{"compound": "rhombohedral Cr2(SO4)3", "space_group": "R-3, No. 148", "method": "HSEsol", "calculated E_g [eV]": 4.80}
{"compound": "Cu2ZnGeSe4", "space_group": "I-4", "system": "on the r2SCAN structure", "method": "r2SCANh", "calculated E_g [eV]": 0.91, "lab value": "band gap = 1.38 eV (powder, diffuse reflectance)"}
{"compound": "monoclinic Sn2P2Se6", "space_group": "P21/c, No. 14", "system": "after r2SCAN+rVV10 structural relaxation", "method": "G0W0@HSE06", "calculated E_g [eV]": 2.10, "lab value": "band gap = 1.73 eV (single crystal)"}
{"compound": "tetragonal LaOBr", "space_group": "P4/nmm, No. 129", "system": "at the r2SCAN geometry", "method": "PBE0", "calculated E_g [eV]": 6.02, "lab value": "optical gap = 5.35 eV (powder, diffuse reflectance edge)"}
{"compound": "rhombohedral WCl6", "space_group": "R-3, No. 148", "method": "r2SCAN+rVV10, corrected for spin-orbit coupling", "calculated E_g [eV]": 1.78}
{"compound": "defect chalcopyrite CdIn2Te4", "space_group": "I-4", "method": "HSE06, corrected for spin-orbit coupling", "calculated E_g [eV]": 1.38, "lab value": "band gap = 1.15 eV (indirect)"}
{"compound": "KVO3", "space_group": "Pbcm", "method": "revPBE+D3", "calculated E_g [eV]": 3.04, "lab value": "band gap = 3.1 eV (powder, 295 K, diffuse reflectance)"}
{"compound": "half-Heusler MnNiSb", "space_group": "F-43m", "method": "DFT-PBEsol", "calculated E_g [eV]": 0.00, "lab value": "band gap = 0 eV (C1_b half-Heusler, metallic, no gap)"}
{"compound": "orthorhombic Ba2YInSe5", "space_group": "Cmc21, No. 36", "system": "after r2SCAN+rVV10 structural relaxation", "method": "r2SCANh", "calculated E_g [eV]": 2.13, "lab value": "band gap = 2.31 eV (powder, diffuse reflectance)"}
{"compound": "zero-dimensional perovskite Cs4PbBr6", "method": "HSE06, corrected for spin-orbit coupling", "calculated E_g [eV]": 3.96, "lab value": "optical gap = 3.94 eV (single crystal, 295 K, optical absorption)"}
{"compound": "orthorhombic Ga2SnGeS6", "space_group": "Fdd2, No. 43", "system": "after r2SCAN+rVV10 structural relaxation", "method": "DFT-HSE06", "calculated E_g [eV]": 2.21}
{"compound": "tetragonal Cs2PdSe8", "space_group": "I41/acd, No. 142", "system": "after r2SCAN+rVV10 structural relaxation", "method": "LC-ωPBE", "calculated E_g [eV]": 6.81}
{"compound": "orthorhombic CaAl2Si2O7(OH)2·H2O", "space_group": "Cmcm, No. 63", "method": "r2SCANh", "calculated E_g [eV]": 7.05}
{"compound": "cubic BN", "method": "DFT-HSE06", "calculated E_g [eV]": 5.81, "lab value": "band gap = 6.4 eV (cubic)"}
{"compound": "stibnite Sb2S3", "space_group": "Pnma", "method": "B3LYP", "calculated E_g [eV]": 2.45, "lab value": "band gap = 1.63 eV (300 K, direct)"}
{"compound": "cubic Tm2S3", "space_group": "Ia-3, No. 206", "system": "at the r2SCAN geometry", "method": "CAM-B3LYP", "remark": "4f levels left out", "calculated E_g [eV]": 6.01, "lab value": "Tm2S3 (cubic): band gap = 2.43 eV"}
{"compound": "alpha-BiNbO4", "method": "r2SCANh", "calculated E_g [eV]": 4.30, "lab value": "band gap = 3.08 eV (powder, diffuse reflectance)"}
{"compound": "cubic CaB6", "space_group": "Pm-3m, No. 221", "method": "r2SCANh", "calculated E_g [eV]": 0.38, "lab value": "band gap = 1.15 eV (cubic hexaboride, single crystal, ARPES combined with RIXS and x-ray absorption)"}
{"compound": "NH6AsO4", "space_group": "I-42d", "method": "DFT (LDA)", "calculated E_g [eV]": 4.46}
{"compound": "DyFeO3", "space_group": "Pnma", "method": "DFT-PBE", "remark": "4f levels left out", "calculated E_g [eV]": 0.57, "lab value": "DyFeO3 (Pnma): band gap = 2.1 eV (nanostructure)"}
{"compound": "orthorhombic Ba5In4Te4S7", "space_group": "Imm2, No. 44", "system": "after r2SCAN+rVV10 structural relaxation", "method": "r2SCAN0", "calculated E_g [eV]": 2.97, "lab value": "band gap = 2.13 eV (optical absorption edge)"}
{"compound": "B1 CrN", "method": "rVV10", "calculated E_g [eV]": 0.00}
{"compound": "cubic HgCr2S4", "space_group": "Fd-3m, No. 227", "method": "DFT-PBEsol", "calculated E_g [eV]": 0.00, "lab value": "optical gap = 1.4 eV (optical absorption edge)"}
{"compound": "CdCl2-type CoCl2", "system": "geometry from r2SCAN+U with rVV10 dispersion", "method": "PBEsol with its own U and V", "calculated E_g [eV]": 3.76, "lab value": "optical gap = 3.35 eV (single crystal, charge-transfer absorption edge)"}